{"formula": "C4H10N2O4", "sg": "P21/c", "lab value": "volume 7.73 Å³/atom (301 K, diffraction)", "xc": "r2SCAN+D3(BJ)", "atomic volume [Å³/atom]": 8.1}
{"formula": "FeCo3Zn4", "sg": "P4/mmm, tetragonal", "case": "+1.5% biaxial strain in the (001) plane", "xc": "r2SCAN meta-GGA", "magnetic moment per atom [μB per atom]": 0.85}
{"formula": "Hf2ZrNbS8", "sg": "P3m1", "xc": "r2SCAN+D3(BJ)", "a [angstrom]": 3.573, "cell length c [angstrom]": 23.40, "crystallographic density D_x [g cm⁻³]": 5.119, "average nearest-neighbor distance [angstrom]": 2.526, "shortest Zr–X distance (X in the first shell) [angstrom]": 2.542, "maximum first-shell bond length around zirconium [angstrom]": 2.543}
{"formula": "Sn2TeO5", "sg": "P-42_1c, tetragonal", "xc": "GGA-PBEsol", "single-crystal elastic constant C13 [GPa]": 9.28, "single-crystal elastic constant C33 [GPa]": 48.79, "single-crystal elastic constant C44 [GPa]": 15.07, "ν_VRH": 0.202, "polycrystalline longitudinal sound velocity [km s⁻¹]": 2.785, "polycrystalline transverse sound velocity [km s⁻¹]": 1.703}
{"formula": "MnPtSi2", "sg": "P21", "case": "spins ferromagnetic", "xc": "vdW-DF-cx", "remark": "doubtful: it includes the strain energy of another functional's geometry", "formation enthalpy [eV atom⁻¹]": -0.45}
{"formula": "Y2FeC", "sg": "Immm, orthorhombic", "case": "spins alternating (110) planes", "xc": "GAM", "magnetic moment per atom [μB per atom]": 0.00}
{"formula": "MgGeZn2O4", "sg": "I-42m, tetragonal", "xc": "MACE-MPA-0 (machine-learned potential)", "remark": "without LO-TO splitting", "highest phonon wavenumber at q = 0 (without LO–TO splitting) [1/cm]": 484}
{"formula": "PdPt3Ga8", "sg": "Pm-3m, cubic", "xc": "GGA-PBEsol", "formation enthalpy [eV atom⁻¹]": -0.55}
{"formula": "CsTiS2", "sg": "R3m, rhombohedral", "xc": "GGA-PBEsol", "remark": "doubtful", "electronic DOS in a window of about ±0.2 eV centered on the Fermi energy [states/eV per atom]": 0.667, "mean carrier speed at the Fermi energy [10⁵ m/s]": 2.729}
{"formula": "BrI", "sg": "F-43m", "xc": "rev-vdW-DF2", "remark": "doubtful", "a [angstrom]": 7.346}
{"formula": "Cu3SbSe4", "sg": "I-42m, tetragonal", "lab value": "formation enthalpy -178 kJ/mol (at 298 K, by electromotive force measurements)", "xc": "GGA-PBEsol", "formation enthalpy [eV atom⁻¹]": -0.16}
{"formula": "Ba2Ir2Al7Ga", "sg": "P2/m, monoclinic", "xc": "MACE-MPA-0 (machine-learned potential)", "atomic volume [Å³/atom]": 21.9}
{"formula": "Pb3Cd2Se5", "sg": "R-3m", "case": "+2% uniaxial strain along [11-20]", "xc": "r2SCAN meta-GGA", "hole effective mass m_h* harmonically averaged over directions [m₀]": 0.288, "ΔE vs. the undeformed cell [meV atom⁻¹]": 1.820, "stress along the uniaxial loading direction (positive for tension) [GPa]": 1.140}
{"formula": "Ti2ZrC", "sg": "P6_3/mmc, hexagonal", "xc": "GGA-PBEsol", "formation enthalpy [eV atom⁻¹]": -0.50}
{"formula": "SrScAg2Ga2", "sg": "P-3m1, trigonal", "xc": "GGA-PBEsol", "electronic DOS in a window of about ±0.2 eV centered on the Fermi energy [states/eV per atom]": 0.504}
{"formula": "Zr2WNb2C5", "sg": "R-3m", "xc": "HSE06 hybrid DFT", "atomic volume [Å³/atom]": 11.5}
{"formula": "La8Pt2Se2TeS3", "sg": "C2/m, monoclinic", "case": "-2.25% biaxial strain in the (100) plane", "xc": "r2SCAN+SOC", "electronic DOS in a window of about ±0.4 eV centered on the Fermi energy [states/eV per atom]": 0.592}
{"formula": "Ta7In", "sg": "Cmmm, orthorhombic", "case": "at 9 GPa", "xc": "HSEsol", "electronic DOS in a window of about ±0.2 eV centered on the Fermi energy [states/eV per atom]": 0.566}
{"formula": "NbNi6Ge6", "sg": "P6/mmm, hexagonal", "xc": "GGA-PBEsol", "electronic DOS in a window of about ±0.4 eV centered on the Fermi energy [states/eV per atom]": 0.635, "G_VRH [GPa]": 84.72, "Young's modulus (Voigt–Reuss–Hill average) [GPa]": 219.8, "single-crystal elastic constant C11 [GPa]": 272.2, "single-crystal elastic constant C12 [GPa]": 119.3, "single-crystal elastic constant C13 [GPa]": 117.6}
{"formula": "In2Te2S3", "sg": "C2/m, monoclinic", "xc": "r2SCAN+rVV10", "formation enthalpy [eV atom⁻¹]": -0.38}
{"formula": "HfZr2TaSe8", "sg": "P2/m, monoclinic", "xc": "rev-vdW-DF2", "electronic DOS in a window of about ±0.4 eV centered on the Fermi energy [states/eV per atom]": 0.310}
{"formula": "Ba2SrAlO", "sg": "P4/mmm", "xc": "GGA-PBEsol", "bulk modulus B_0 [GPa]": 38}
{"formula": "beta-lead(II) oxide", "sg": "Pbcm, orthorhombic", "case": "+2.4% biaxial strain in the (100) plane", "lab value": "unstrained PbO (orthorhombic, Pbcm): band gap 2.7 eV (indirect)", "xc": "DD-RSH-CAM", "theoretical electronic band gap [eV]": 3.33}
{"formula": "Sc2Mn4SiGeC2", "sg": "Amm2", "case": "+4.5% shear strain between [100] and [001]", "xc": "GGA-PBEsol", "electronic DOS in a window of about ±0.2 eV centered on the Fermi energy [states/eV per atom]": 0.639, "spin polarization ratio near the Fermi energy [%]": 1.69, "maximum spin magnetic moment on a single atom [μ_B]": 1.103, "ΔE vs. the undeformed cell [meV atom⁻¹]": 5.916, "shearing stress (τ) [GPa]": 3.342}